Within HSE06+D3, a sheet of RhSeI (P21/m) (1 layer) is found to have an ionization potential (IP) of 5.80 eV.
A Hg-on-Zn substitution (site 4 of 7) in ordered Cd0.125Zn0.875S (Pm) (1 of 14 replaced) was studied in SevenNet-0 (machine-learned potential), where its substitutional energy equals 1.54 eV.
A Mo-on-Ni substitution in Hf1 Ni2 Si2 (I4/mmm) (1 of 10 replaced) was studied in LDA (remark: doubtful: it includes the strain energy of another functional's geometry), where its substitutional energy equals 2.10 eV.
The (001) facet of Nb2 O6 Sn1 (C2/c) (8.3-Å-thick slab) was studied in HSE06, where its ionization potential (IP) equals 7.40 eV.
Within LDA, the (010) facet of Ag3 In1 Sn2 (Cmcm) (12.8-Å-thick slab) (remark: doubtful: it includes the strain energy of another functional's geometry) is found to have a specific surface energy of 0.98 J m⁻².
A neutral missing P atom (site 2 of 3) in In2 N1 P1 (Cm) (36-atom cell, μ_i = μ_i(pure element)) was studied in PBEsol, where its formation energy E_f equals 1.15 eV.
A neutral missing P atom (site 4 of 4) in ordered In0.875Ga0.125P (Fmm2) (32-atom cell, μ_i = μ_i(pure element)) was studied in AM05 (remark: doubtful: it includes the strain energy of another functional's geometry), where its formation energy E_f equals 2.55 eV.
pyrochlore Sc2Si2O7 was studied in r²SCAN, where its density equals 4.261 g cm⁻³, its average nearest-neighbor distance equals 1.845 Å, its lattice parameter along the a axis equals 9.301 Å and its average distance d_avg from Sc to the 2 nearest atoms equals 2.014 Å. Measurements on it find a density of 4.28 g/cm³ (pyrochlore) and a = 9.287 Å (powder, X-ray diffraction).